Compound & Symmetry & Case & Method & Remark & Result & experiment \\
\hline
Ba$_{2}$Cu$_{7}$(AsO$_{4}$)$_{6}$ & P$\bar{1}$ & - & Boltzmann equation in r2SCAN+U & without scattering by spins & r2SCAN+U anisotropy ratio (max/min) of the lattice thermal conductivity at 300 K 1.46; lattice thermal conductivity along the least conductive direction at 300 K (r2SCAN+U) 1.57 W/(m K); r2SCAN+U BTE lattice thermal conductivity κ$_{lat}$ at 300 K, averaged over x, y and z 1.96 W/(m K) & - \\
scandium germanide ScGe$_{2}$ & Cmcm & (021)-oriented surface & r2SCAN & - & workfunction 4.7 eV & - \\
BiIrS & P213 & - & Boltzmann equation in r2SCAN & - & Wigner coherence term as a fraction of the total lattice thermal conductivity at 300 K (r2SCAN, Boltzmann transport) 0.35 %; κ$_{L}$ anisotropy (max/min) at 300 K from the r²SCAN phonon BTE 1.00; lowest principal lattice thermal conductivity at 300 K from the phonon Boltzmann equation with r2SCAN force constants 16.03 W/(m K); average phonon broadening relative to mode frequency at 300 K from the BTE with the r2SCAN functional 0.31 %; r2SCAN direction-averaged lattice thermal conductivity κ$_{L}$ at 300 K 16.03 W/(m K) & - \\
barium copper oxide Ba$_{4}$Cu$_{2}$O$_{7}$ & C2/m & temperature: 900, bands: hse06, carriers: electrons, doping: 19 & perturbation theory (r2SCAN+U) & - & electronic dielectric constant supplied to AMSET 5.2 & - \\
CeRu4As12 & Im-3 & - & HSE06 & - & computed band gap 0.0 eV & optical gap = 0.1 eV (filled skutterudite, optical) \\
Sr$_{5}$As$_{3}$Cl & P6$_{3}$/mcm & - & r2SCAN's bands fitted to HSE06's (with spin-orbit coupling) & - & HSE06+SOC band gap of the bands used 1.16 eV & - \\
cerium iron boride Ce$_{4}$Fe$_{3}$B$_{6}$ & R$\bar{3}$m & - & r2SCAN+DMFT at 600 K with a fixed double counting and no 4f levels on trivalent Ce, paramagnetic, from the conductivity under 0.5 eV & - & plasma energy ħω_p from σ$_{1}$(ω) below 0.5 eV in dynamical mean-field theory 3.07 eV & - \\
Zn$_{5}$SeS$_{4}$ & I$\bar{4}$m2 & - & HSE06+D3 & - & computed band gap 3.1 eV & - \\
monoclinic PdSe$_{2}$ & - & - & r2SCAN & - & lattice thermal conductivity along the a axis at 300 K from the Boltzmann transport equation with r2SCAN 8.51 W/(m K); r2SCAN lattice thermal conductivity κ$_{L}$ in the b direction at 300 K from the phonon Boltzmann equation 4.92 W/(m K); c-axis phonon thermal conductivity κ$_{ph}$ at T = 300 K (Boltzmann transport equation, r²SCAN meta-GGA) 10.96 W/(m K); MFP below which phonons contribute 50% of κ$_{lat}$ at 300 K (r²SCAN, BTE) 47.6 nm; directionally averaged lattice thermal conductivity κ$_{l}$ at 300 K for a monoisotopic composition (Peierls–Boltzmann equation, r2SCAN) 8.61 W/(m K); r2SCAN BTE 4ph share of heat-carrying phonon scattering at T = 300 K 8.0 % & PdSe2 (Pbca): thermal conductivity = 9.4 W/(m K) (nanostructure, 9.6 nm, in the basal plane, 295 K, suspended thermal bridge) \\
praseodymium copper germanide Pr$_{2}$Cu$_{2}$Ge$_{3}$ & Cmcm & - & r2SCAN & - & ΔH$_{f}$ -0.7 eV atom⁻¹ & - \\
(100)-oriented Zn$_{2}$SiSe$_{4}$ surface & I$\bar{4}$ & - & r2SCAN+rVV10 & - & surface energy γ 0.6 J/m2 & - \\
La$_{6}$Ge$_{3}$N$_{2}$ & I4/mmm & - & HSE06 & - & density 5.98 g cm⁻³; energy relative to competing phases 44 meV per atom & - \\
In2Ta3S6 & P-62m & - & r2SCAN & - & density 6.92 g cm⁻³; energy relative to competing phases 41 meV per atom; cohesive energy 5.25 eV atom⁻¹; N(E$_{F}$) 0.26 per eV per atom & - \\
indium gallium telluride InGaTe & P3m1 & - & HSE06 & - & computed band gap 0.0 eV & - \\
calcium platinum boride CaPt$_{2}$B & P6$_{2}$22 & - & r2SCAN & - & net spin moment 0.0 μB per atom & - \\
(10$\bar{1}$2)-oriented V$_{2}$SiC surface & P6$_{3}$/mmc & - & r2SCAN & - & workfunction 3.8 eV & - \\
Ag$_{2}$HgSiSe$_{2}$S$_{2}$ & C2 & - & phonons at Γ and the response to a field (r2SCAN) & - & static permittivity entered in the AMSET transport calculation 14.0; effective polar phonon frequency in energy units 14 meV & - \\
zinc tantalum oxide Zn$_{4}$Ta$_{2}$O$_{9}$ & P$\bar{3}$c1 & - & HSE06 & - & ΔH$_{f}$ -2.2 eV atom⁻¹ & - \\
Ca$_{2}$P$_{6}$O$_{17}$ & P2$_{1}$ & - & r2SCAN & - & rigidity modulus 28 GPa; Young's modulus 70 GPa & - \\
Ba$_{2}$TeF$_{2}$ & P$\bar{3}$m1 & - & r2SCAN & - & K$_{0}$ 40 GPa & - \\
SrP$_{6}$N$_{12}$H$_{4}$ & Fmm2 & - & HSE06 & - & computed minimum direct band gap 6.32 eV & - \\
SrGa2As2 & P2/m & - & r2SCAN+rVV10 & - & K$_{0}$ 59 GPa & - \\
intermetallic Tc$_{8}$Rh & I4/mmm & - & r2SCAN & - & mean atomic volume 14 Å3/atom & - \\
(01$\bar{1}$2)-oriented Bi$_{3}$O$_{3}$S surface & R$\bar{3}$ & - & r2SCAN & - & surface energy γ 0.2 J/m2 & - \\